According to r2SCAN, trigonal Cd₅ZnS₄Se₂ (P3m1, No. 156) has a lattice constant a of 4.153 Å, a lattice constant c of 20.50 Å, a density of 4.956 g/cm³ and a mean distance to the nearest neighbour of 2.518 Å.

According to r2SCAN, monoclinic Pb₃CdSe₄ (C2/m, No. 12) has a lattice constant a of 14.18 Å, a lattice constant b of 4.279 Å, a lattice constant c of 7.447 Å, a density of 7.840 g/cm³, a mean distance to the nearest neighbour of 2.942 Å and a β of the conventional cell of 100.1 °.

According to PBEsol, orthorhombic TiNbWAl₉ (Fmm2, No. 42) has a lattice constant a of 5.376 Å, a lattice constant b of 8.451 Å, a lattice constant c of 16.12 Å, a density of 5.146 g/cm³ and a mean distance to the nearest neighbour of 2.673 Å.

According to r2SCAN, tetragonal Hf₃ZrCN₃ (P4/mmm, No. 123) has a lattice constant a of 3.234 Å, a lattice constant c of 9.148 Å, a density of 11.81 g/cm³ and a mean distance to the nearest neighbour of 2.248 Å.

According to PBEsol, monoclinic Pt₃Si has a lattice constant a of 7.704 Å, a lattice constant b of 7.776 Å, a lattice constant c of 5.379 Å, a density of 17.44 g/cm³, a mean distance to the nearest neighbour of 2.395 Å and a β of the conventional cell of 133.5 °. Measurements on Pt3Si (C2/m) find a = 7.724, b = 7.767, c = 5.39 Å (on the paper's own axes) and a density of 17.56 g/cm³ (α, low-temperature, GePt3 type).

At the rVV10 level, trigonal ZrMo₃S₆Te₂ (P3m1, No. 156) shows a lattice constant a of 3.408 Å, a lattice constant c of 25.45 Å, a density of 5.363 g/cm³ and a mean distance to the nearest neighbour of 2.538 Å.

At the r2SCAN level, rhombohedral MgGeTe₂ (R-3m, No. 166) shows a lattice constant a of 4.242 Å, a lattice constant c of 20.62 Å, a density of 5.457 g/cm³ and a mean distance to the nearest neighbour of 2.987 Å.

According to r2SCAN, tetragonal TiSi₄C₅ (I-4, No. 82) has a lattice constant a of 6.996 Å, a lattice constant c of 4.445 Å, a density of 3.362 g/cm³ and a mean distance to the nearest neighbour of 1.902 Å.

According to r2SCAN, tetragonal GaAl₂BN₄ (I-42m, No. 121) (-3% (001) biaxial strain) has a lattice constant a of 4.118 Å, a lattice constant c of 8.533 Å, a density of 4.373 g/cm³, a mean distance to the nearest neighbour of 1.708 Å, a shortest distance from N to its first shell of neighbours of 1.603 Å and a longest distance from N to its first shell of neighbours of 1.603 Å.

At the r2SCAN level, tetragonal YRu₂GeAs (I4mm, No. 107) shows a lattice constant a of 4.203 Å, a lattice constant c of 9.907 Å, a density of 8.325 g/cm³ and a mean distance to the nearest neighbour of 2.579 Å.

According to r2SCAN, orthorhombic InVO₄ has a lattice constant a of 5.745 Å, a lattice constant b of 8.523 Å, a lattice constant c of 6.645 Å, a density of 4.691 g/cm³ and a mean distance to the nearest neighbour of 1.776 Å. Experiment gives it a = 5.733, b = 8.501, c = 6.559 Å (powder XRD, on the paper's own axes). Experiment gives InVO4 (phase not stated) a density of 4.61 g/cm³ (crystalline phase).

According to r2SCAN, BaMgBiF (P4/nmm) has a lattice constant a of 4.667 Å, a lattice constant c of 9.898 Å, a density of 6.003 g/cm³ and a mean distance to the nearest neighbour of 2.818 Å. In the lab, it shows a = 4.636, c = 9.86 Å (LaOAgS-type (1111) tetragonal, 293 K, powder XRD).

According to r2SCAN+rVV10, GeClBr (C2/m) (at 1 GPa) has a lattice constant a of 11.81 Å, a lattice constant b of 3.868 Å, a lattice constant c of 7.224 Å, a density of 3.846 g/cm³, a mean distance to the nearest neighbour of 2.479 Å and a shortest distance from Br to its first shell of neighbours of 2.682 Å.

According to HSE06, hexagonal AgCuGa₂O₄ (P-6m2, No. 187) (at 3 GPa) has a lattice constant a of 2.967 Å, a lattice constant c of 11.86 Å, a density of 6.886 g/cm³, a mean distance to the nearest neighbour of 1.944 Å, a shortest distance from O to its first shell of neighbours of 1.845 Å and a longest distance from O to its first shell of neighbours of 2.084 Å.

According to PBEsol, monoclinic CsRb₃Br₈ (Cm, No. 8) has a lattice constant a of 19.33 Å, a lattice constant b of 6.469 Å, a lattice constant c of 8.850 Å, a density of 3.470 g/cm³, a mean distance to the nearest neighbour of 2.932 Å and a β of the conventional cell of 117.2 °.

According to r2SCAN, trigonal NaSrInF₆ (P312, No. 149) (at 5 GPa) has a lattice constant a of 5.588 Å, a lattice constant c of 4.869 Å, a density of 4.280 g/cm³, a mean distance to the nearest neighbour of 2.113 Å, a shortest distance from Sr to its first shell of neighbours of 2.377 Å and a longest distance from Sr to its first shell of neighbours of 2.377 Å.

At the HSE06 level, tetragonal CsGaF₄ (P4/mmm, No. 123) shows a lattice constant a of 3.900 Å and a density of 4.634 g/cm³.

According to PBEsol, orthorhombic RhPdAg₄ (Pmmm, No. 47) has a lattice constant a of 2.768 Å, a lattice constant b of 4.023 Å, a lattice constant c of 8.459 Å, a density of 11.29 g/cm³ and a mean distance to the nearest neighbour of 2.768 Å.

According to r2SCAN, Nb2WAl (P4/mmm) has a lattice constant a of 3.335 Å, a lattice constant c of 6.075 Å, a density of 9.747 g/cm³, a mean distance to the nearest neighbour of 2.798 Å and a mean distance from Nb to its 14 nearest neighbours of 2.990 Å.

At the r2SCAN level, trigonal In₂AlN₃ (P3m1, No. 156) (at 15 GPa) shows a lattice constant a of 3.282 Å, a lattice constant c of 8.209 Å, a density of 6.475 g/cm³, a mean distance to the nearest neighbour of 1.968 Å, a shortest distance from Al to its first shell of neighbours of 1.814 Å and a longest distance from Al to its first shell of neighbours of 1.963 Å.

According to rVV10, monoclinic SnPb₃F₄Br₄ (Cm, No. 8) ([010] axis strained uniaxially by +0.8%) has a lattice constant a of 12.23 Å, a lattice constant b of 9.086 Å, a lattice constant c of 6.559 Å, a density of 5.836 g/cm³, a mean distance to the nearest neighbour of 2.587 Å and a shortest distance from Sn to its first shell of neighbours of 2.208 Å.

According to r2SCAN, rhombohedral Nb₂Mo₃ (R-3m, No. 166) (at 6 GPa) has a lattice constant a of 4.490 Å, a lattice constant c of 13.83 Å, a density of 9.773 g/cm³, a mean distance to the nearest neighbour of 2.726 Å, a shortest distance from Mo to its first shell of neighbours of 2.715 Å and a longest distance from Mo to its first shell of neighbours of 2.785 Å.

According to r2SCAN, orthorhombic Nb₂CN (Pmma, No. 51) has a lattice constant a of 5.453 Å, a lattice constant b of 3.046 Å, a lattice constant c of 5.253 Å, a density of 8.063 g/cm³ and a mean distance to the nearest neighbour of 2.217 Å.

At the PBEsol level, orthorhombic MgMnAl (Pmmm, No. 47) shows a lattice constant a of 2.812 Å, a lattice constant b of 4.144 Å, a lattice constant c of 4.668 Å, a density of 3.242 g/cm³, a mean distance to the nearest neighbour of 2.578 Å and a mean distance from Mn to its 10 nearest neighbours of 2.654 Å.

At the r2SCAN level, La4PAsSb2 (P2/m) (+0.5% uniaxial strain along [001]) shows a lattice constant a of 7.738 Å, a lattice constant b of 4.470 Å, a lattice constant c of 7.848 Å, a density of 5.867 g/cm³, a mean distance to the nearest neighbour of 3.134 Å and a shortest distance from As to its first shell of neighbours of 3.113 Å.

According to r2SCAN, tetragonal Ga₂SbS₄ (I4/m, No. 87) (+2.4% (001) biaxial strain) has a lattice constant a of 7.589 Å, a lattice constant c of 6.071 Å, a density of 3.699 g/cm³, a mean distance to the nearest neighbour of 2.365 Å, a shortest distance from S to its first shell of neighbours of 2.297 Å and a longest distance from S to its first shell of neighbours of 2.297 Å.

At the r2SCAN+D3(BJ) level, InGaS2 (P3m1) shows a lattice constant a of 3.716 Å, a lattice constant c of 15.97 Å, a density of 4.325 g/cm³ and a mean distance to the nearest neighbour of 2.428 Å.

At the r2SCAN level, tetragonal BaGa₃Al (I4mm, No. 107) shows a lattice constant a of 4.584 Å, a lattice constant c of 10.79 Å, a density of 5.468 g/cm³ and a mean distance to the nearest neighbour of 2.816 Å.

At the r2SCAN level, macedonite (PbTiO₃) shows a lattice constant a of 3.868 Å, a density of 7.718 g/cm³, a mean distance to the nearest neighbour of 1.994 Å and a mean distance from Pb to its 8 nearest neighbours of 2.649 Å. In the lab, PbTiO3 (P4mm) shows a = 3.902, c = 4.147 Å (tetragonal) and a density of 7.9 g/cm³ (single crystal).

At the HSE06 level, chalcopyrite CuGaS₂ (I-42d, No. 122) (+1.5% (001) biaxial strain) shows a lattice constant a of 5.446 Å, a lattice constant c of 10.35 Å, a density of 4.270 g/cm³, a mean distance to the nearest neighbour of 2.309 Å, a shortest distance from S to its first shell of neighbours of 2.298 Å and a strain normal to the (001) plane of -1.732 %. Measurements on unstrained CuGaS2 (gallite, I-42d) find a density of 4.35 g/cm³ (calculated from X-ray cell). Measurements on unstrained CuGaS2 (tetragonal, I-42d) find a = 5.36, c = 10.49 Å.

According to r2SCAN, rhombohedral InAl₄P₃As₂ (R3m, No. 160) (at 3 GPa) has a lattice constant a of 3.943 Å, a lattice constant c of 48.33 Å, a density of 3.564 g/cm³, a mean distance to the nearest neighbour of 2.376 Å, a shortest distance from In to its first shell of neighbours of 2.472 Å and a longest distance from In to its first shell of neighbours of 2.595 Å.

At the HSE06 level, orthorhombic Rb₄Li₂BiSb (Amm2, No. 38) ([001] axis strained uniaxially by -3%) shows a lattice constant a of 6.681 Å, a lattice constant b of 11.20 Å, a lattice constant c of 8.588 Å, a density of 3.548 g/cm³, a mean distance to the nearest neighbour of 3.217 Å and a shortest distance from Sb to its first shell of neighbours of 2.662 Å.